Calculated properties

* K2AgSbS4 in Pnn2: r²SCAN+rVV10 V/N 26.3 Å^3/atom [experiment: volume 27.04 Å³/atom (diffraction)]
* TlIn2UI6 in R3: r²SCAN+U formation energy per atom -0.86 eV atom⁻¹